At the DFT (LDA) level, Ni4AlSi in P-6m2 (remark: doubtful: it includes the strain energy of another functional's geometry) shows an energy of formation of -0.55 eV/atom.
At the DFT (LDA) level, In7As2Sb5 in No. 160 shows an energy of formation of -0.12 eV/atom.
According to PET-OMAD-S (machine-learned potential), Al2AsN in No. 8 has an energy of formation of -0.77 eV/atom.
According to DFT (PBEsol), Nb2CuAl in No. 47 has an energy of formation of -0.12 eV/atom.
According to PBE+U, K2MnCo2O4 in No. 9 has an energy of formation of -1.53 eV/atom.
At the DFT (LDA) level, TiTaGe2Si2 in C2 (remark: doubtful: it includes the strain energy of another functional's geometry) shows an energy of formation of -0.49 eV/atom.
At the DFT (PBE) level, TiCr2Ge6 in No. 21 shows an energy of formation of -0.07 eV/atom.
At the DFT (PBE) level, LiZnSn2 in No. 164 shows an energy of formation of -0.08 eV/atom.
According to DFT (LDA), B4Sb3P in No. 215 (remark: doubtful: it includes the strain energy of another functional's geometry) has an energy of formation of 0.24 eV/atom.
At the DFT (PBEsol) level, Mn6IrNiN2 in No. 123 shows an energy of formation of -0.24 eV/atom.
According to DFT (PBE), HfWO5 in Pm (remark: doubtful: it includes the strain energy of another functional's geometry) has an energy of formation of -2.65 eV/atom.
At the DFT (PBE) level, BeNiO2 in No. 156 shows an energy of formation of -1.57 eV/atom.
According to DFT (PBEsol), CuAuNiGa in No. 216 (remark: doubtful: it includes the strain energy of another functional's geometry) has an energy of formation of -0.14 eV/atom.
At the revTPSS level, MgIn3 in No. 65 (remark: doubtful: it includes the strain energy of another functional's geometry) shows an energy of formation of -0.06 eV/atom.
At the vdW-DF-C09 level, NbPF in No. 187 (remark: doubtful: it includes the strain energy of another functional's geometry) shows an energy of formation of -1.15 eV/atom.
According to RPBE, InScO3 in No. 194 (remark: doubtful: it includes the strain energy of another functional's geometry) has an energy of formation of -2.31 eV/atom.
According to DFT (PBEsol), HfZrSi2O8 in No. 82 (remark: doubtful: it includes the strain energy of another functional's geometry) has an energy of formation of -3.15 eV/atom.
At the PET-OMat-S (machine-learned potential) level, B3N2Sb in No. 187 (remark: doubtful: it includes the strain energy of another functional's geometry) shows an energy of formation of 0.19 eV/atom.
According to MACE-MPA-0 (machine-learned potential), MoSi in No. 198 has an energy of formation of -0.40 eV/atom.
At the DFT (r2SCAN) level, CaZrO3 in Cm shows an energy of formation of -3.53 eV/atom. Experimentally, CaZrO3 (Pnma) has a formation enthalpy of -3.6625 eV/atom (298 K).
At the LAK level, Mg2CdZn5O8 in No. 8 (remark: doubtful: it includes the strain energy of another functional's geometry) shows an energy of formation of -2.01 eV/atom.
According to PBE+D3(BJ), BiAs3Se2Te4 in No. 160 has an energy of formation of -0.10 eV/atom.
At the DFT (PBEsol) level, Mn2GaAlGe2 in No. 99 shows an energy of formation of -0.19 eV/atom.
At the MACE-MPA-0 (machine-learned potential) level, NbOTe in No. 65 shows an energy of formation of -1.28 eV/atom.
According to DFT (r2SCAN), 1T-MnTe2 in No. 164 (remark: doubtful: it includes the strain energy of another functional's geometry) has an energy of formation of -0.40 eV/atom. In experiments on MnTe2 (Pa-3), the formation enthalpy is -30 kcal/mol (298 K).
According to DFT (PBEsol), In4GaAs2Sb3 in No. 8 has an energy of formation of -0.12 eV/atom.
According to DFT (PBE), HfSSe in P63mc (remark: doubtful: it includes the strain energy of another functional's geometry) has an energy of formation of -1.44 eV/atom.
According to TPSS, Re3MoO12 in P4/mmm (remark: doubtful: it includes the strain energy of another functional's geometry) has an energy of formation of -1.61 eV/atom.
According to PET-OMAD-S (machine-learned potential), NbW2Mo2Si10 in Fmmm has an energy of formation of -0.53 eV/atom.
According to PBE+D3(BJ), SiS2 in P63/mmc has an energy of formation of -0.26 eV/atom. In the lab, SiS2 (Ibam) shows a formation enthalpy of -250 kJ/mol (298 K, thermochemical tables).
At the DFT (PBE) level, Zn2HfSiO6 in R3 (remark: doubtful: it includes the strain energy of another functional's geometry) shows an energy of formation of -2.31 eV/atom.
At the MACE-MPA-0 (machine-learned potential) level, TiHf2C2N in No. 156 shows an energy of formation of -1.27 eV/atom.